DFT results

rhombohedral Ga2SSe (space group R3m)
functional: PBE+D3(BJ)
bulk modulus: 33 GPa

KYCu2O4 (space group Amm2)
functional: DFT-LDA
remark: doubtful
net moment: 0.09 μB/atom

monoclinic GeNi4Si3 (space group P21), external pressure of 8 GPa
functional: r²SCAN
volume: 11.7 Å³/atom

SbGaNAs (space group Pmm2)
functional: PBE+D3(BJ)
energy of formation: 0.24 eV/atom

monoclinic Co3Fe2Ni (space group Cm), +1.5% isotropic strain within the (100) plane
functional: GGA-PBE
lattice constant a: 8.310 Å
lattice constant b: 4.066 Å
lattice constant c: 4.989 Å
density: 8.379 g/cm³
mean distance to the nearest neighbour: 2.406 Å
shortest distance from Ni to its first shell of neighbours: 2.458 Å

rhombohedral GeO5Zn4 (space group R3m)
functional: GGA-PBE
density: 5.232 g/cm³
mean distance to the nearest neighbour: 2.017 Å
lattice constant a: 3.293 Å
lattice constant c: 42.00 Å
mean distance from the Ge site to its 4 nearest neighbours: 2.219 Å

anatase HfO2, (001) plane strained biaxially by +1%, remaining dimensions unchanged
functional: GGA-PBEsol
energy relative to the unstrained cell: 3.745 meV/atom
mean in-plane stress, positive in tension: 4.622 GPa

AsIn, -0.8% isotropic strain within the (001) plane
functional: GGA-PBEsol
remark: without LO-TO splitting
top optical phonon: 218 cm-1
experiment: unstrained AsIn (F-43m): highest zone-centre phonon 217 cm⁻¹ (at room temperature, by Raman scattering)